Simulation summary

With DFT-LDA, we obtain for ordered Ga0.5Al0.5P [P3m1, No. 156] (under uniaxial strain of +1.5% in the [0001] direction) (remark: without LO-TO splitting) a highest zone-center phonon frequency of 438 cm-1.

Calculations on Pd3LaSe4 [Pm-3n, No. 223] (biaxial ε∥ = +1.5%, (110) plane) with DFT (PBE) yield an energy relative to the unstrained cell of 3.236 meV/atom and a mean in-plane stress, positive in tension of 1.531 GPa.

Calculations on ordered AlP0.5As0.5 [P-4m2, No. 115] with GFN1-xTB (tight binding) yield an elastic constant C44 of 44.09 GPa, a Poisson's ratio (Hill average) of 0.291, a Vickers hardness (empirical estimate) of 5.051 GPa, a longitudinal speed of sound in a polycrystal of 6.060 km/s, a transverse speed of sound in a polycrystal of 3.288 km/s and an elastic Debye temperature of 393.1 K.

With r2SCAN meta-GGA, we obtain for Al2Cu3Pd3 [R-3m, No. 166] (4 GPa) a lattice constant a of 4.145 Å, a lattice constant c of 21.06 Å, a density of 8.963 g/cm³, a mean distance to the nearest neighbour of 2.514 Å and a mean distance from the Al site to its 14 nearest neighbours of 2.742 Å.

With WC, we obtain for MoLi3Br6 [Fm-3m, No. 225] (15 GPa) a density of states within about 0.2 eV of the Fermi level of 0.583 states/eV per atom.

Calculations on a 2D sheet of LiBr (lithium bromide) (in-plane εxx = εyy = +1.6%) with HSE06@PBE yield an ionization energy of 8.08 eV.

Calculations on CrMo7N8 [P3m1, No. 156] (biaxial ε∥ = +3.6%, (0001) plane) with SevenNet-l3i5 (machine-learned potential) yield an energy relative to the unstrained cell of 32.15 meV/atom and a mean in-plane stress, positive in tension of 13.64 GPa.

Calculations on YPtBi [F-43m] (+1.6% uniaxial strain along [001], other dimensions held) with DFT (PBEsol) (remark: without LO-TO splitting) yield a highest zone-center phonon frequency of 161 cm-1.

Calculations on CuNaH2Se2 [C2, No. 5] with DFT (PBEsol) (remark: without LO-TO splitting) yield a highest zone-center phonon frequency of 2103 cm-1.

Calculations on a sheet of Sb2Te3 with HSEsol yield a calculated band gap of 0.95 eV.

Calculations on KScF4 (potassium tetrafluoroscandate) [I-4m2, No. 119] with DFT (PBE) yield a volume of 17.6 Å³/atom. When KScF4 (C2/m) is measured, the volume is 16.71 Å³/atom (293 K, diffraction).

With DFT (PBEsol), we obtain for GeO2 (germanium dioxide) [Pccn, No. 56] (biaxial ε∥ = +3%, (001) plane) an energy relative to the unstrained cell of 10.34 meV/atom and a mean in-plane stress, positive in tension of 3.721 GPa.

Calculations on TiSiC2 [P3m1] (+1% uniaxial strain along [0001]) with r2SCAN meta-GGA yield an energy relative to the unstrained cell of 0.622 meV/atom and a uniaxial stress, positive in tension of 1.869 GPa.

With PBE+D2, we obtain for a 2D sheet of ZrMo2O8 (zirconium molybdate) (in-plane εxx = εyy = +1%) an electron affinity of 5.47 eV.

Calculations on Ni4Pt4CoFe3 [Pmm2, No. 25] (under uniaxial strain of +1% in the [100] direction) with DFT (PBE) yield a longest distance from Fe to its first shell of neighbours of 2.728 Å and a mean transverse strain of -0.359 %.

With DFT-LDA, we obtain for Nb2TiN3 [P4/mmm, No. 123] a calculated band gap of 0.00 eV.

With DFT (PBEsol), we obtain for PtIr3 [Imm2, No. 44] a formation energy of 0.15 eV/atom.

With optB86b-vdW, we obtain for ordered GaSe0.75S0.25 [P3m1, No. 156] (biaxial ε∥ = +2%, (0001) plane) a mean electron effective mass of 0.10 m_e.

Calculations on FeF2 [P42/mnm] with HSEsol yield a calculated smallest direct gap of 3.731 eV and a largest spin moment on one atom of 3.718 μB. Experiment gives it an ordered moment of 4 μB (for Fe, 23 K).

Calculations on a sheet of Hf2TiSnS8 (+0.5% uniaxial strain in its plane, at right angles to a shortest lattice vector) with HSEsol yield an ionization energy of 6.94 eV.

With optB88-vdW, we obtain for ScBi2FeO6 [R3] (-1.5% uniaxial strain along [0001]) (remark: not the ground state) a net magnetic moment of 0.50 μB/atom.

Calculations on FeNi [R-3m, No. 166] (biaxial ε∥ = +0.8%, (0001) plane) with DFT (PBE) yield a volume of 11.5 Å³/atom. As measured, unstrained FeNi (P4/mmm) has a volume of 11.49 Å³/atom (diffraction).

With r2SCAN meta-GGA, we obtain for hexagonal close-packed palladium (under +6.75% shear between [1-100] and [0001]) a density of states within about 0.2 eV of the Fermi level of 2.174 states/eV per atom, a mean Fermi velocity of 2.377 10⁵ m/s, an energy relative to the unstrained cell of 5.867 meV/atom and a shear stress of 1.660 GPa.

Calculations on Ga3ScO6 [R3, No. 146] with DFT (PBE) yield a mean electron effective mass of 0.31 m_e.